SmAuGa3 (space group I4mm, #107) by r²SCAN → ratio of the second-largest to the largest principal plasma energy 1, solar absorptance αs (flat surface) 38 %, visible light transmittance of a film 10 nm thick 15 %, localized surface plasmon resonance quality factor −ε1/ε2 at 300 nm 0.54, 300 nm reflectivity 59 %, difference in %R between polarizations (λ = 300 nm) 3 points
hexagonal YGaO3 (space group P6_3cm, #185) by HSE06, on the structure from r2SCAN → HSE06 electronic dielectric constant 3.70
NdMg5Bi4 (space group P-3m1) by Meep, on r2SCAN → WGP extinction ratio at 193 nm 9.2 dB, TM transmittance of the wire-grid polarizer at 193 nm 27 %
Sc2TiN3 (space group I4/mmm) by linear response in r2SCAN → λep (r2SCAN) 0.44
PbZn2SiN4 (space group Pmn21), temperature: 300, mass of: Pb, mass: 118.7 by Boltzmann equation in the hybrid HSE06, with Pb's mass set to 118.7 → proportion of lattice thermal conductivity due to interband phonon tunnelling at 300 K (Boltzmann transport, HSE06, modified mass for one element) 0.49 %, 4ph share of the total scattering rate of heat-carrying phonons at 300 K (HSE06 phonon BTE, mass substitution on one element) 3.8 %, κL-weighted median phonon MFP at 300 K (HSE06 BTE, one element's atomic mass modified) 392.7 nm, a-axis phonon thermal conductivity κph at T = 300 K from HSE06 Boltzmann transport with one element's mass artificially changed 33.82 W/(m·K), lattice thermal conductivity along the b axis at 300 K from the Boltzmann transport equation in HSE06 with the atomic mass of one element changed 26.64 W/(m·K), κph parallel to c at 300 K from the Peierls–Boltzmann equation at the HSE06 level, with one element assigned a different mass 34.00 W/(m·K)
ZnNiSi2O6 (space group C2/c), (010) surface by r2SCAN+U → surface energy per unit area 0.96 J m-2
L12 Ni3Ge (space group Pm-3m) by GGA-PBEsol → bulk resistivity times mean free path, ρ0λ 27.6 10⁻¹⁶ Ω m², resistivity × electron MFP, best axis 27.6 10⁻¹⁶ Ω m², resistivity scaling figure of merit ρ0 × λ (worst axis) 27.6 10⁻¹⁶ Ω m², signed spin polarisation of the current (majority +, minority −) 0.00 %
Pd3Au2H (space group Imm2, #44), (101) surface by r²SCAN → surface energy per unit area 1.14 J m-2
ZrTaSi (space group I4/mmm) by r2SCAN, harmonic → lowest zone-centre optical mode frequency calculated with r2SCAN (negative if imaginary) 138 cm-1, ω_max(Γ) (r2SCAN, no LO-TO splitting) 351 cm-1, lowest cell-doubling phonon frequency (r2SCAN, negative if imaginary) 12 cm-1, r2SCAN most negative phonon frequency (0 if no imaginary modes) 0 cm-1, maximum phonon wavenumber at the r2SCAN level 360 cm-1, average phonon frequency (r2SCAN) 213 cm-1
AuAlTe2 (space group I-42d, #122) by r2SCAN+rVV10 → D_calc 6.73 g cm⁻³, formation energy ΔEcp relative to the most competing phases 47 meV/atom, cohesion energy 3.44 eV/atom
NbW2C2 (space group R-3m, #166) by r²SCAN → magnetization M 0.00 μB/atom
Zn2GeSiAs4 (space group I-4, #82), (121) surface by r²SCAN → surface energy per unit area 0.85 J m-2
Li3Nb7O19 (space group P6_3/m, #176) by r2SCAN+rVV10 → D_calc 4.84 g cm⁻³, cohesion energy 6.47 eV/atom
Y4Ni2GaGe4 (space group C2/m), (311) surface, no spin by r²SCAN → E_vac − EF 3.73 eV
Nb2MnFe3 (space group P63/mmc), u: 6.0, j: 1.15, double counting: fixed, bands: r2scan, kelvin: 600 by r2SCAN+DMFT at 600 K with U = 6 eV, J = 1.15 eV and a fixed double counting → relative change in resistivity for a tenfold reduction in the assumed scattering rate 5 %, DMFT power factor in the paramagnetic state at 600 K 0.6 μW/(cm K²), paramagnetic DMFT electronic thermal conductivity at 600 K 13.5 W/(m·K)
MnFe2Sn3 (space group Cmmm, #65) by r2SCAN, with independent particles → extinction coefficient k of the film at 248 nm 2.42, n (film, λ = 248 nm) 2.36
TaW7 (space group P4/mmm, #123), (312) surface by r²SCAN → surface energy per unit area 3.71 J m-2
LiNiVO4 (space group P4_122, #91), temperature: 300 by Boltzmann equation in the hybrid HSE06 (remark: without scattering by spins) → Tr(κph)/3 at 300 K at the HSE06 level 4.5 W/(m·K), HSE06-BTE phonon thermal conductivity at 300 K, minimised over all directions 4.49 W/(m·K), lattice thermal conductivity anisotropy ratio κ_max/κ_min at 300 K (BTE, HSE06) 1.01
BaS2 (space group C2/c, #15) by the Bethe-Salpeter equation for an X-ray absorption spectrum (on r2SCAN's bands) → BSE-calculated cross-section σ at the first peak of the sulfur K-edge NEXAFS spectrum 0.32 Mb
MoNi5Cu2 (space group I4/mmm), spin-orbit: if heavy by r²SCAN → logarithmic moment ω_log of the Eliashberg spectral function at the r2SCAN level, after any spin-orbit correction 20.2 meV, λ⟨ω²⟩ 165.1 meV²
1:2 ordered perovskite Ba3MgTa2O9 by r²SCAN → D_calc 7.61 g cm⁻³, formation energy ΔEcp relative to the most competing phases -69 meV/atom, cohesion energy 6.60 eV/atom [observed: density 7.637 g/cm³ (hexagonal perovskite, ceramic, X-ray density)]
Mn2ScO6 (space group P4_2/mnm, #136) by HSE → calculated Eg^dir 0.27 eV
Ga2TiO5 (space group Cmcm, #63) by HSE → calculated energy gap 4.68 eV
Li2MgSi (space group P-43m, #215) by HSE → calculated Eg^dir 0.59 eV
Pt5ZnAs (space group P4/mmm, #123) by r²SCAN → D_calc 16.89 g cm⁻³, formation energy ΔEcp relative to the most competing phases -3 meV/atom, cohesion energy 5.03 eV/atom, total DOS at the Fermi energy 0.46 per eV per atom
ScTi3N4 (space group Cmmm, #65) by PBEsol with the coupling to phonons → linear specific heat coefficient 11.04 mJ/(mol K²)
P2Te2O9 (space group Cc) by Meep, on r2SCAN+rVV10 with the gap of HSE06 → zone efficiency of a planar lens at 532 nm 23.5 %
Mn3OF5 (space group Cmmm, #65) by r²SCAN → bulk modulus B 102 GPa
Ca2Nb2O7 (space group P-1, #2) by r²SCAN → mean atomic volume 14.8 Å³/atom [observed: Ca2Nb2O7 (Pna21): volume 12.73 Å³/atom (293 K, diffraction)]
Nd2BiO2 (space group I4/mmm, #139) by r2SCAN, from the optical spectrum → plasma frequency of the conduction electrons 4.38 eV
rosiaite-type PbSb2O6 by r²SCAN → r2SCAN-BTE phonon thermal conductivity at 300 K, maximised over all directions 7.12 W/(m·K)
Y4Te3Se2S2 (space group C2/m, #12) by HSE → calculated Eg^dir 2.13 eV, calculated band gap including spin-orbit coupling 1.99 eV